Q: What does DFT (r2SCAN) give for MgHfAg4 (Cmmm, orthorhombic) (at 1.5 GPa)?
A: The calculated electronic band gap is 0.0 eV.

Task: estimate the DFT (PBEsol) result for HfZr2Ta3Mn6 (Cmmm) (remark: doubtful: it relaxed to a cell whose proportions differ from the given one's by over 8%).
Answer: calculated electronic band gap 0.0 eV

Task: estimate the hybrid DFT (HSE06) result for Ba2Ga2O5 (Imma, orthorhombic).
Answer: calculated min. direct gap 2.862 eV

Task: estimate the evGW0@r²SCAN result for SrAgI2Br (C2, monoclinic) (on the lattice of BaAgI2Br).
Answer: calculated electronic band gap 4.5 eV

Q: What does HISS give for ilmenite-type ZnTiO3 (R-3) (+2.4% biaxial strain in the (0001) plane, other dimensions held)?
A: The calculated min. direct gap is 5.483 eV.
When unstrained ZnTiO3 (R-3) is measured, the band gap is 3.06 eV.

Task: estimate the DFT (r2SCAN) result for MgZrRu4 (F-43m, cubic).
Answer: lattice parameter a 7.266 Å, ρ 9.001 g/cm³, average nearest-neighbor distance ⟨d_NN⟩ 2.713 Å, minimum distance from Mg to its nearest neighbors 3.012 Å and longest Mg–X distance (X = first-shell neighbor) 3.146 Å

Q: What does r²SCAN+rVV10 give for ordered TiMoSe2.5Te1.5 (P3m1, trigonal)?
A: The average DOS within approximately ±0.4 eV of the Fermi level is 0.308 states/eV per atom.

Q: What does DFT (r2SCAN) give for RbMgCl3 (Pm-3m) (-0.5% biaxial strain in the (110) plane) (remark: without LO-TO splitting)?
A: The highest-frequency Γ mode without LO–TO splitting is 279 cm-1.

Task: estimate the MACE-MPA-0 (machine-learned potential) result for magnesium metatitanate (MgTiO3) (Cmcm, orthorhombic).
Answer: volume 10 Å3/atom
In the lab, MgTiO3 (R-3) shows a volume of 10.26 Å³/atom (diffraction).

Task: estimate the DFT (LDA) result for TiIrZnAl (F-43m).
Answer: calculated min. direct gap 0.858 eV

Task: estimate the optPBE-vdW result for ordered K0.5Na0.5BaBr3 (R3, rhombohedral) (-0.75% biaxial strain in the (0001) plane).
Answer: ΔE vs. the undeformed cell 0.294 meV/atom and mean in-plane stress (negative in compression) -0.146 GPa

Task: estimate the r²SCAN+D3(BJ) result for Au4H4SeS3 (Cm, monoclinic).
Answer: ε_s 7

Task: estimate the vdW-DF2 result for Rb2Ra2SO2 (C2/m, monoclinic).
Answer: volume 35 Å3/atom

Task: estimate the DFT (r2SCAN) result for MgTa3B8 (P6/mmm, hexagonal).
Answer: E_f -0.6 eV per atom

Task: estimate the rVV10 result for Al2TeSeAt2 (P-1).
Answer: maximum zone-centre vibrational frequency of the computational cell 371.8 cm-1 and energy of mixing ΔE_mix (reference states: AlSeAt and AlTeAt, both in space group C2/m) 3.665 meV/atom

Task: estimate the PET-OMAD-S+D3(BJ) (machine-learned potential) result for ScZn3GaSe6 (R3m) (remark: without LO-TO splitting).
Answer: highest-frequency Γ mode without LO–TO splitting 299 cm-1

Task: estimate the DFT (PBEsol) result for NbAuAl (P6_3/mmc, hexagonal) (remark: without LO-TO splitting).
Answer: highest-frequency Γ mode without LO–TO splitting 331 cm-1

Q: What does r²SCANh+SOC give for RbAgSb2S4 (C2, monoclinic) (on the lattice of RbKSb2S4) (remark: doubtful: a control may not isolate what it is meant to, or may not be quite as described)?
A: The calculated electronic band gap is 2.2 eV.

Q: What does SevenNet-l3i5 (machine-learned potential) give for carborundum (SiC) (P6_3/mmc, hexagonal)?
A: The volume is 9 Å3/atom.
Measurements on SiC (24-layer polytype, R3m) find a volume of 10.37 Å³/atom (diffraction).

Task: estimate the DFT (r2SCAN) result for Hf3CN2 (Immm, orthorhombic).
Answer: lowest zone-center optical phonon frequency (negative if imaginary) 132.9 cm-1

Task: estimate the r²SCAN-L result for strontium disilicide (SrSi2) (P6_3/mmc, hexagonal).
Answer: volume 23 Å3/atom
As measured, SrSi2 (P4332) has a volume of 23.04 Å³/atom (diffraction).

Q: What does hybrid DFT (HSE06) give for ZrSc3Mo6Cr2 (R3m, rhombohedral)?
A: The E_f is 0.2 eV per atom.

Task: estimate the DFT (r2SCAN) result for Zr2C (P-31m) (remark: without LO-TO splitting).
Answer: highest-frequency Γ mode without LO–TO splitting 532 cm-1

Task: estimate the DFT (PBEsol) result for rhombohedral BaTiO3 (R3m) (+1% uniaxial strain along [11-20]) (remark: doubtful: two programs disagree under PBEsol).
Answer: average κ_L at 300 K 5.277 W/m-K, phonon thermal conductivity along the c-axis at 300 K 5.097 W/m-K and mean phonon thermal conductivity κ_ph at 300 K, excluding phonon-isotope scattering 5.295 W/m-K
Experimentally, unstrained BaTiO3 (P4mm) has a thermal conductivity of 6 W/(m K) (300 K) and a thermal conductivity of 4 W/(m K) (along c, 300 K, steady state).